Al4ZrTi2O12 (space group R-3), uniaxial strain ∥ [11-20]: +1.5% by r2SCAN meta-GGA -> lattice constant a 4.881 Å, lattice constant c 26.89 Å, density 4.328 g/cm³, mean distance to the nearest neighbour 1.874 Å, shortest distance from Zr to its first shell of neighbours 2.113 Å, longest distance from Zr to its first shell of neighbours 2.120 Å
MoW2C (space group Cmcm) by DFT-LDA -> density of states within about 0.2 eV of the Fermi level 0.571 states/eV per atom
SrAg3Al2 (space group P6/mmm), uniaxial strain ∥ [0001]: -1.5% by DFT (PBEsol) -> density of states within about 0.2 eV of the Fermi level 0.494 states/eV per atom, uniaxial stress, positive in tension -1.478 GPa
ZrCo3 (space group Pm-3m) by SevenNet-l3i5 (machine-learned potential) -> bulk modulus 180 GPa
KGdTe2 (space group R-3m) by DFT (PBEsol) -> formation energy -1.4 eV per atom
chalcopyrite silver aluminium selenide, uniaxial strain ∥ [110]: -1.6% by HSE06 hybrid DFT -> theoretical smallest direct gap 2.365 eV, median energy of the optical transitions 6.635 eV, energy relative to the unstrained cell 1.162 meV/atom, uniaxial stress, positive in tension -0.906 GPa [experiment: unstrained AgAlSe2 (I-42d): band gap = 2.7 eV (powder, diffuse reflectance)]
AuGeSb (space group F-43m) by HSE06 hybrid DFT -> formation energy 0.1 eV per atom
Sc2IrCrO8 (space group Cmmm) by MS-B86bl -> net magnetic moment 0.2 μB per atom
Ta3TiC2Pb2 (space group P3m1) by r2SCAN meta-GGA -> bulk modulus 150 GPa
10H-zinc sulphide (space group P6_3mc) by LC-ωPBE -> theoretical band gap 8.2 eV [experiment: ZnS (zincblende, F-43m): band gap = 3.7 eV (300 K)]
ScSiIO6 (space group P312) by MACE-MPA-0 (machine-learned potential) -> formation energy -1.8 eV per atom
Zr2VS4Se2 (space group P3m1) by PBEsol+DMFT -> largest lasting moment of a d shell in the paramagnet 0.695 μB, largest instantaneous moment of a d shell 1.898 μB, mass enhancement of the quasiparticles 1.726